DFT results

At the DFT (r2SCAN) level, a zirconium-on-palladium substitution in L12 PdCu3 (1 of 8 replaced) shows a density of states within about 0.4 eV of the Fermi energy of 0.373 states/eV per atom.

At the GAM level, an oxygen-on-sulfur substitution in Ag2HgGeS4 (space group I-42m) (1 of 16 replaced) (remark: doubtful: it includes the strain energy of another functional's geometry) shows a substitution energy E_sub of -0.73 eV.

At the r2SCAN+rVV10 level, a nickel-on-ruthenium substitution in Ru2B3 (space group P6_3/mmc) (1 of 16 replaced) shows a density of states within about 0.4 eV of the Fermi energy of 0.219 states/eV per atom.

According to SG4, a sheet of BiSbSe3 (space group Pmn21) (3 layers) has a calculated smallest direct gap of 0.979 eV.

At the vdW-DF2 level, the (1 1 0) surface plane of W2Pt3Pd (space group Pmm2) (film 4.5 angstroms in thickness) shows a density of states within about 0.2 eV of the Fermi energy of 0.816 states/eV per atom.

At the optB88-vdW level, the (001) surface of CaIn2Ir4Sn4 (space group I-42m) (14.5 Å film) (remark: doubtful: it includes the strain energy of another functional's geometry) shows a surface energy of 1.43 J/m2.

According to DFT (PBEsol), a lanthanum-on-strontium substitution (site 3 of 3) in Sr5Au4Ge (space group P4/mmm) (1 of 20 replaced) (remark: doubtful) has a substitution energy E_sub of -0.30 eV.

According to DFT (PBEsol), the (1 0 0) surface plane of B19 MoRh (space group Pmma) (film 11.0 angstroms in thickness) has a vacuum work function of 4.82 eV.

Measurements on SiC (P63mc) find a band gap of 3.2 eV (2H). According to GFN1-xTB (tight binding), 2H-SiC (space group P63mc) has a calculated largest gap near EF of 2.686 eV and a calculated occupied-unoccupied gap of 2.686 eV.

At the hybrid DFT (HSE06) level, NiCu (space group Pnma) shows a net spin moment of 0.46 μB/atom.

In experiments on bulk KTaO3 (perovskite, Pm-3m), the band gap is 3.6 eV. According to TM, the (11-20) surface plane of KTaO3 (potassium tantalate) (space group R-3) (film 5.4 angstroms in thickness) has a calculated band gap of 3.98 eV.

According to DFT (r2SCAN), a neutral interstitial hydrogen atom in ScAl2 (space group Cmmm) (72-atom simulation cell) has a largest host-atom relaxation distance of 0.243 Å.

According to r2SCAN+SOC, an aluminum-on-zinc substitution in NbPt9Zn2 (space group P4/mmm) (1 of 4 replaced) (remark: doubtful: it includes the strain energy of another functional's geometry) has a substitution energy E_sub of -1.38 eV.

At the TM level, a silicon-on-gallium substitution in Au2Ga2Sn (space group P6_3/mmc) (1 of 12 replaced) shows a density of states within about 0.4 eV of the Fermi energy of 0.325 states/eV per atom.

At the SG4 level, the (0 1 0) surface plane of Y3FeAg (space group P2_1/m) (film 5.7 angstroms in thickness) (remark: doubtful: it includes the strain energy of another functional's geometry) shows a surface energy of 1.15 J/m2.

According to DFT (PBEsol), RhAu2Zn3 (space group P4/mmm) has an atomic volume of 14.7 Å^3/atom.

At the DFT (LDA) level, the (1 0 0) surface plane of Ga5P2As2Sb (space group C2) (film 17.9 angstroms in thickness) shows an E_vac − E_CBM of 4.00 eV.

According to DFT (LDA), the (0 1 0) surface plane of CrAl (space group Pnma) (film 4.1 angstroms in thickness) (remark: doubtful: it includes the strain energy of another functional's geometry) has a surface energy of 2.14 J/m2.

At the BEEF-vdW level, a neutral aluminum vacancy (next to 9 Al and 2 Mn) in MnFeAl12 (space group Amm2) (28-atom supercell, referenced to the pure elements) (remark: doubtful: it includes the strain energy of another functional's geometry) shows a formation enthalpy of 1.89 eV.

At the r2SCAN+D3(BJ) level, a neutral S-on-Se antisite (site 2 of 5) in W3Mo2S5Se5 (space group Cm) (30-atom cell, from the pure elements) shows a formation enthalpy of -0.45 eV.

At the DFT (r2SCAN) level, RbCdSbBr5Cl (space group P1) shows a θD from the mean sound velocity of 114.1 K.

According to MVS, a neutral iridium vacancy (next to 12 Ir) in Ir3Rh (space group P4/mmm) (32-atom simulation cell) has a density of states within about 0.4 eV of the Fermi energy of 1.009 states/eV per atom.

According to DFT (r2SCAN), the (1 0 0) surface plane of Sc4Bi2O (space group I4/mmm) (film 10.7 angstroms in thickness) has a density of states within about 0.2 eV of the Fermi energy of 0.874 states/eV per atom.

At the DFT (PBEsol) level, Cs3Ca3SeI8 (space group Cm) (far pair) shows a total spin magnetic moment of the cell of 2 μ_B and a maximum spin magnetic moment on a single atom of 0.657 μ_B.

According to DFT (PBEsol), Bi substituting for Cd in CdSnO3 (space group Pnma) (1 in 8) (remark: doubtful) has a substitution energy E_sub of 0.56 eV.

According to TM, the (100) surface of Pt2NiZn (space group I4/mmm) (3.9 Å film) has a vacuum work function of 5.10 eV.

At the DFT (PBEsol) level, In2AlGa5P6Sb2 (space group Cm) shows a calculated band gap of 0.00 eV.

At the DFT (PBEsol) level, an antimony-on-bismuth substitution in Cu4Sn3Bi (space group Pmm2) (1 of 4 replaced) shows a substitution energy E_sub of -0.29 eV.

At the DFT (PBEsol) level, Ag2Se2S (space group C2/m) shows a density of states within about 0.4 eV of the Fermi energy of 0.377 states/eV per atom.

At the DFT (r2SCAN) level, a neutral arsenic vacancy (next to 3 Al and 1 In) in In4Al3P4As3 (space group P1) (28-atom simulation cell) shows a total spin magnetic moment of the cell of 0.999 μ_B and a maximum spin magnetic moment on a single atom of 0.089 μ_B.

In the lab, GdPdTl (P-62m) shows a volume of 22.09 Å³/atom (diffraction). According to DFT (PBEsol), GdPdTl (space group P-62m) has an atomic volume of 22.0 Å^3/atom.

According to hybrid DFT (HSE06), neutral magnesium on the rhodium site in MgZrRhIn (space group F-43m) (32-atom simulation cell) has a calculated largest gap near EF of 0.407 eV and a calculated occupied-unoccupied gap of 0.000 eV.